DFT results

At the DFT (LDA) level, AlGa2P2Sb (Imm2, no. 44) shows a lowest optical phonon at the zone centre (negative if imaginary) of 68.56 cm⁻¹.
According to DFT-PBE, Ga3Al2BN6 (P3m1) has an electron effective mass of 0.26 electron masses.
At the AM05 level, CsPbI3 (I4/mcm) (+2.4% uniaxial strain along [100]) shows a hole mass (harmonic mean over directions) of 0.225 m_e, an energy relative to the unstrained cell of 0.842 meV/atom and a uniaxial stress, positive in tension of 0.232 GPa.
According to mBJ, MgZn2O3 (Imm2) (at 5 GPa) has an electron effective mass of 0.39 electron masses.
At the DFT-PBE level, V2RuFe (P4/mmm) (+0.8% biaxial strain in the (100) plane) shows a magnetic moment of 0.31 μB per atom.
At the DFT-PBEsol level, GaV6Si (Pm-3, no. 200) shows a volume of 12.9 Å³ per atom.
At the DFT-PBE level, NbCrP8 (C2) (on the lattice of VCrP8) shows a density of states within about 0.2 eV of the Fermi level of 0.257 states/eV per atom.
According to DFT-PBEsol, W2MoSi6 (C222) (at 16 GPa) has a calculated band gap of 0.00 eV.
According to MACE-MPA-0 (machine-learned potential), GaRuLa2O6 (I4/m, no. 87) has a lowest optical phonon at the zone centre (negative if imaginary) of -122.3 cm⁻¹.
At the GFN1-xTB (tight binding) level, SnSiGe (Cm) shows a lowest optical phonon at the zone centre (negative if imaginary) of 43.91 cm⁻¹.
According to DFT-PBEsol, NbZr2HfO8 (P-4m2, no. 115) (biaxially strained by -3% in the (110) plane) has an energy relative to the unstrained cell of 29.04 meV/atom and a mean in-plane stress, positive in tension of -15.03 GPa.
According to DFT-PBE, B2 platinum manganese (remark: not the ground state) has a density of states within about 0.2 eV of the Fermi level of 0.526 states/eV per atom, a mean Fermi velocity of 6.559 10⁵ m/s, a spin polarisation near the Fermi level of -36.33 % and a largest spin moment on one atom of 4.261 μB. As measured, MnPt (P4/mmm) has an ordered moment of 4.3 μB (for Mn, atomically ordered).
According to GW (G₀W₀@PBE), CdI2-type tin diselenide (+0.75% uniaxial strain parallel to [11-20]) has a calculated smallest direct gap of 1.226 eV. Experimentally, unstrained SnSe2 (CdI2 type, P-3m1) has a smallest direct gap of 1.97 eV (single crystal, 77 K, allowed direct transitions, optical absorption edge).
According to MACE-MPA-0 (machine-learned potential), GaInPSb (Pmm2, no. 25) has a volume of 28.0 Å³ per atom.
According to DFT-PBE, wurtzite gallium arsenide has a density of 5.055 g/cm³, a mean distance to the nearest neighbour of 2.487 Å, a lattice constant a of 4.053 Å, a lattice constant c of 6.679 Å and a mean distance from the As site to its 4 nearest neighbours of 2.490 Å. Measurements on GaAs (P63mc) find a = 3.989, c = 6.564 Å (powder). Measurements on GaAs (zincblende, F-43m) find a density of 5.31 g/cm³ (300 K).
According to PET-OMAD-S+D3(BJ) (machine-learned potential), 2H delafossite silver indium oxide (biaxially strained by -3% in the (0001) plane) (remark: without LO-TO splitting) has a highest zone-center phonon of 666 cm⁻¹. In experiments on unstrained AgInO2 (3-layer polytype, R-3m), the highest zone-centre phonon is 614 cm⁻¹ (powder, Raman).
At the MACE-MPA-0 (machine-learned potential) level, Nb2AsP (Imm2) (+2% biaxial strain in the (100) plane, other dimensions held) shows an energy relative to the unstrained cell of 16.16 meV/atom and a mean in-plane stress, positive in tension of 7.250 GPa.
At the hybrid DFT (HSE06) level, HfTi3O8 (C222) (-1% biaxial strain in the (001) plane) shows a calculated band gap of 3.72 eV.
At the DFT (r2SCAN) level, Sc2AgNaTe2Se2 (P4/mmm, no. 123) shows a volume of 24.0 Å³ per atom.
At the hybrid DFT (HSE06) level, SnZrS4 (P2/m, no. 10) (uniaxially strained by +2% along [001], zero transverse strain) shows a calculated band gap of 0.39 eV.
At the revPBE level, cubic perovskite BaRuO3 (Pm-3m) (remark: doubtful) shows a density of states within about 0.2 eV of the Fermi level of 0.529 states/eV per atom and a largest spin moment on one atom of 1.077 μB.
According to DFT-PBEsol, Ga5CuS8 (P-42m, no. 111) has an elastic constant C33 of 70.60 GPa, an elastic constant C44 of 36.64 GPa, a Poisson's ratio (Hill average) of 0.251, a longitudinal speed of sound in a polycrystal of 4.769 km/s, a transverse speed of sound in a polycrystal of 2.750 km/s and an elastic Debye temperature of 332.7 K.
According to HSE06@PBE, Al2LuLaO6 (P4/mmm, no. 123) has a calculated smallest direct gap of 5.461 eV.
At the DFT-PBE level, lanthanum yttrium oxide (LaYO3) (P3m1, no. 156) shows a density of 6.000 g/cm³, a mean distance to the nearest neighbour of 2.334 Å, a lattice constant a of 3.816 Å, a lattice constant c of 6.054 Å and a mean distance from the Y site to its 4 nearest neighbours of 2.241 Å.
At the DFT-PBE level, Co2V3Si (Fd-3m, no. 227) shows a lattice constant a of 10.57 Å.
According to DFT (LDA), SnCaNa2O4 (C2/m, no. 12) (biaxially strained by -1.6% in the (010) plane) has a mean in-plane stress, positive in tension of -3.036 GPa.
At the DFT-PBEsol level, LaScB2O6 (R-3) (+0.75% uniaxial strain along [11-20]) shows a volume of 11.7 Å³ per atom.
At the DFT (LDA) level, Pt2CoRuSi8 (P4mm, no. 99) (remark: doubtful: it includes the strain energy of another functional's geometry) shows a formation energy of -0.50 eV per atom.
At the PET-MAD-S 1.6 (machine-learned potential) level, tungsten mononitride (WN) (P63mc, no. 186) shows a shear modulus (Hill average) of 81.75 GPa, a Young's modulus (Hill average) of 222.1 GPa, an elastic constant C11 of 342.2 GPa, an elastic constant C12 of 130.2 GPa, an elastic constant C13 of 261.0 GPa and an elastic constant C33 of 609.8 GPa. Experiment gives WN (phase not stated) a Young's modulus of 390 GPa (single crystal).
According to WC, Cd2SSe (Cm, no. 8) (Cm ordering, 44% unlike pairs) has a formation energy of -0.60 eV per atom.
According to DFT-PBEsol, AlInCu2O4 (P-3m1, no. 164) ((0001)-plane biaxial strain: +1.6%, cell clamped out of plane) has an electron effective mass of 0.52 electron masses.
According to GW (G₀W₀@PBEsol), cubic barium zirconate (Pm-3m, no. 221) (biaxially strained by -1.5% in the (001) plane) has a calculated band gap of 4.68 eV. Experimentally, unstrained BaZrO3 (perovskite, Pm-3m) has a band gap of 5.0 eV (powder, optical spectroscopy).